Calculations on ZnIn$_{2}$Se$_{4}$ (No. 111) with GGA-PBEsol (remark: doubtful) yield a mean electronic relative permittivity of 8.374 and a long-wavelength refractive index (mean over directions) of 2.894. In experiments on ZnIn2Se4 (I-4), the electronic permittivity is 6.84 (film, nanostructure, transmittance and reflectance).
With r²SCAN, we obtain for FeWP$_{2}$ (No. 194) (remark: doubtful: the average over energy may be far from the value at the Fermi level itself, and can even change the other way) a density of states within about 0.4 eV of the Fermi level of 0.675 states/eV per atom.
With GGA-PBEsol, we obtain for GaAl$_{4}$P$_{4}$As (No. 82) an elastic constant C13 of 62.66 GPa, an elastic constant C33 of 124.7 GPa, an elastic constant C44 of 59.08 GPa, a Poisson's ratio (Hill average) of 0.269, a Vickers hardness (empirical estimate) of 6.890 GPa and a longitudinal speed of sound in a polycrystal of 6.937 km/s.
Calculations on Fe3CoN4 (P-43m) with GGA-PBEsol yield a density of states within about 0.2 eV of the Fermi level of 0.523 states/eV per atom.
With TASK, we obtain for Ta$_{4}$Te$_{7}$S (No. 6) (+4.5% biaxial strain in the (001) plane, other dimensions held) a density of states within about 0.4 eV of the Fermi level of 0.480 states/eV per atom.
With HSE, we obtain for Cs$_{2}$NiIClBr$_{2}$ (No. 6) (on the lattice of Cs2PtIClBr2) a theoretical band gap of 2.8 eV.
Calculations on CoNi$_{5}$O$_{8}$ (No. 216) (-2% biaxial strain in the (111) plane) with GGA-PBEsol (remark: doubtful) yield a theoretical band gap of 0.0 eV.
Calculations on Hf$_{3}$Mo$_{2}$Se$_{9}$Te (No. 156) with rVV10 yield an energy of formation of -0.8 eV per atom.
With rev-vdW-DF2, we obtain for Ga$_{2}$SeS (No. 160) (+2% biaxial strain in the (0001) plane) a theoretical smallest direct gap of 0.612 eV.
With HSE, we obtain for BaAl$_{4}$O$_{7}$ (No. 15) (+3.6% uniaxial strain along [001]) a theoretical smallest direct gap of 5.590 eV, an energy relative to the unstrained cell of 9.045 meV/atom and a uniaxial stress, positive in tension of 5.954 GPa.
Calculations on MnFe (No. 221) with r²SCAN yield a theoretical band gap of 0.0 eV.
With HISS, we obtain for 2H-NbSe$_{2}$ (+2% uniaxial strain along [11-20], other dimensions held) a theoretical band gap of 0.0 eV. Experimentally, unstrained NbSe2 (2H, P63/mmc) has a band gap of 0 eV (a metal, no gap).
Calculations on UPdAs$_{2}$ (No. 129) with PET-OMat-S (machine-learned potential) yield an elastic constant C44 of 59.02 GPa, a Poisson's ratio (Hill average) of 0.289, a longitudinal speed of sound in a polycrystal of 4.108 km/s, a transverse speed of sound in a polycrystal of 2.239 km/s and an elastic Debye temperature of 278.8 K.
Calculations on Sr$_{2}$TeSe$_{2}$ (No. 139) (at 2 GPa) with AM05 yield a hole mass (harmonic mean over directions) of 0.483 m_e.
Calculations on Nb4CoPt3Al4 (Pm) with r²SCAN yield an energy of formation of -0.6 eV per atom.
With LDA, we obtain for Al5P3As2 (C2) a theoretical band gap of 1.4 eV.
With mBJ, we obtain for alpha-MnSO$_{4}$ a net moment of 0.8 μB per atom.
Calculations on Os2Sb2TeS (P-1) with r²SCAN yield a mean electron mass of 0.52 electron masses.
With r²SCAN, we obtain for WMoRuCo$_{5}$ (No. 5) (-2.4% uniaxial strain along [010], other dimensions held) a density of states within about 0.4 eV of the Fermi level of 0.824 states/eV per atom and a uniaxial stress, positive in tension of -13.67 GPa.
With r²SCAN, we obtain for Hf$_{2}$V$_{3}$Mo$_{2}$ (No. 166) a volume of 16 Å³ per atom.
Calculations on InB$_{4}$AsPSb$_{3}$ (No. 1) with r²SCAN yield a density of 5.765 g/cm³, a mean distance to the nearest neighbour of 2.196 Å, a lattice constant a of 3.615 Å, a lattice constant b of 6.317 Å, a lattice constant c of 8.652 Å and a mean distance from the B site to its 4 nearest neighbours of 2.205 Å.
Calculations on CoAg$_{7}$ (No. 225) with r²SCAN (remark: not the ground state) yield a net moment of 0.3 μB per atom.
With MEAM (force field), we obtain for hcp Ni (P63/mmc) a volume of 11 Å³ per atom. When Ni (Fm-3m) is measured, the volume is 10.94 Å³/atom (diffraction).
With GGA-PBEsol, we obtain for β-TeO$_{3}$ a theoretical band gap of 1.4 eV. In experiments on it, the optical gap is 3.1 eV (at an unstated temperature, by diffuse reflectance).